DFT results

At the r²SCAN+rVV10 level, In6P3SbAs2 [P31m] shows a volume of 27.7 Å³/atom. At the DFT-PBEsol level, the (112̄0) facet of ordered Ta₀.₅Nb₀.₅C [P6̄m2] (6.1-Å-thick slab) shows a work function of 3.84 eV. At the SevenNet-l3i5 (machine-learned potential) level, ordered Na₀.₅Li₀.₅AlO₂ [C2/m] shows a bulk modulus of 136 GPa. According to DFT-PBEsol, a neutral Cu interstitial (Cuᵢ) in SbFeSe₃ [R3] (30-atom host supercell) (remark: doubtful) has a net spin moment of the cell of 0.371 μB and a largest spin moment on one atom of 2.702 μB. At the DFT-PBEsol level, LiMg₂Ag [Fm3̄m] shows a calculated band gap of 0.00 eV. According to rev-vdW-DF2, a freestanding sheet of ordered FeS₀.₅Se₀.₅ [P4mm] (thickness of 2 layers) (remark: doubtful) has a cleavage energy of 0.41 J/m2. At the DFT-PBEsol level, the (11-20) surface of ZnSiP2 [R3m] (7.5 Å film) shows an electron affinity of 4.82 eV. At the DFT-PBEsol level, MgAlPO₅ [P2₁/c] shows a mean distance from Al to its 4 nearest neighbours of 1.754 Å. At the PW91 level, P on a lattice site (P_Si) in diamond cubic Si [Fd3̄m] (with 6.25% phosphorus) shows a calculated gap between filled and empty levels of 0.000 eV. According to MACE-MPA-0 (machine-learned potential), the (010) surface of TiO2-II [Pbcn] (11.2 Å film) has a surface energy of 0.75 J/m2. Experimentally, TiO2 (rutile, P42/mnm) has a mean surface energy of 2.2 J/m² (surface enthalpy). At the RPBE level, the (112̄0) facet of CuPt-ordered InSb₀.₅As₀.₅ [R3m] (4.5-Å-thick slab) shows an electron affinity of 3.36 eV. According to DFT-r2SCAN, the (112̄0) facet of MnFeNi [P3m1] (3.6-Å-thick slab) (remark: doubtful) has a work function of 3.81 eV. At the rigid-ion Morse (force field) level, the (001) facet of rutile GeO₂ [P4₂/mnm] (10.2-Å-thick slab) shows a surface energy of 2.58 J/m2. According to DFT-PBE, a (110) film of LiZnP (about 14 Å thick, with In for the outermost Li) has a mean distance to the nearest neighbour of 2.492 Å, a height between the outermost atoms of 14.25 Å and a distance from a replaced site to the nearest atom of the rest of the film of 2.891 Å. At the mBJ level, ordered Hg₀.₂₅Zn₀.₇₅S₀.₅Se₀.₅ [Cm] shows a calculated widest gap near the Fermi level of 1.969 eV and a calculated gap between filled and empty levels of 1.969 eV. According to DFT-PBE, a freestanding sheet of ZrTaSnSe₂S₄ has an energy of formation of -0.90 eV/atom. At the DFT-PBE level, a neutral Si vacancy (site 2 of 2) in GeSi3O8 [C2] (24-atom cell, from the pure elements) shows a defect formation energy of 15.10 eV. According to DFT-PBE, CsGaTe₂ [C2/c] has a density of 4.362 g/cm³, a mean distance to the nearest neighbour of 3.005 Å, a lattice constant a of 8.549 Å, a lattice constant b of 13.23 Å, a lattice constant c of 6.785 Å and a β of the conventional cell of 114.7 °. According to DFT-PBEsol, Ga3P2As [Imm2] has a lattice constant a of 3.898 Å, a lattice constant b of 11.69 Å, a lattice constant c of 5.510 Å, a density of 4.577 g/cm³, a mean distance to the nearest neighbour of 2.369 Å and a shortest distance between two atoms of 2.356 Å. At the DFT-PBE level, ordered In₀.₅Ga₀.₅AlO₃ [Cm] shows a volume of 11.3 Å³/atom. According to SevenNet-0 (machine-learned potential), Pt-site Au (Au_Pt) in PtPdSi₂ [Pmc2₁] (1 in every 8 substituted) has a substitution energy of 1.47 eV. According to r²SCAN+rVV10, I substituting for Se (next to 3 W) in TaWS2Se2 [P3m1] (1 in 8) has a substitution energy of 1.30 eV. According to DFT-PBE, the (010) facet of TiSiO₄ [Cmmm] (9.5-Å-thick slab) has an electron affinity of 6.77 eV. At the optB88-vdW level, a neutral Si vacancy (site 2 of 5) in Sn3Ge4Si5 [P3m1] (36-atom cell, from the pure elements) (remark: doubtful: it includes the strain energy of another functional's geometry) shows a defect formation energy of 0.40 eV. At the DFT-PBEsol level, a neutral vacant Na site (Va_Na) (site 3 of 3) in alpha-Na₂IrO₃ (36-atom cell, μ_i = μ_i(pure element)) shows a defect formation energy of 1.88 eV. According to PBE+SOC, InGaAlBSb₄ [Cm] has a density of states within about 0.4 eV of the Fermi level of 0.106 states/eV per atom. According to rSCAN, the (112̄0) facet of Al₃PAsSb [P3m1] (8.2-Å-thick slab) (remark: doubtful: it includes the strain energy of another functional's geometry) has a surface energy of 0.70 J/m2. At the PBE+rVV10L level, Sb substituting for Zr in WZrSeTe3 [P3m1] (1 in 4) shows a density of states within about 0.4 eV of the Fermi level of 0.398 states/eV per atom. According to DFT-r2SCAN, the (001) surface of InScAl2O6 [P21/c] (5.1 Å film) has an electron affinity of 3.70 eV. At the AM05 level, moganite (SiO₂) [C2/c] shows a calculated smallest direct gap of 6.133 eV. When SiO2 (P42/mnm) is measured, the optical gap is 8.75 eV (single crystal, 290 K, optical absorption threshold). According to DFT-PBE, the (11-20) surface of Cd2Zn3S3Te2 [R3m] (6.3 Å film) has a calculated smallest direct gap of 1.701 eV. According to MACE-MPA-0 (machine-learned potential), Te-site Cl (Cl_Te) (site 1 of 4) in NbWSe₂Te₂ [P3m1] (1 in every 12 substituted) (remark: doubtful: it includes the strain energy of another functional's geometry) has a substitution energy of 0.06 eV.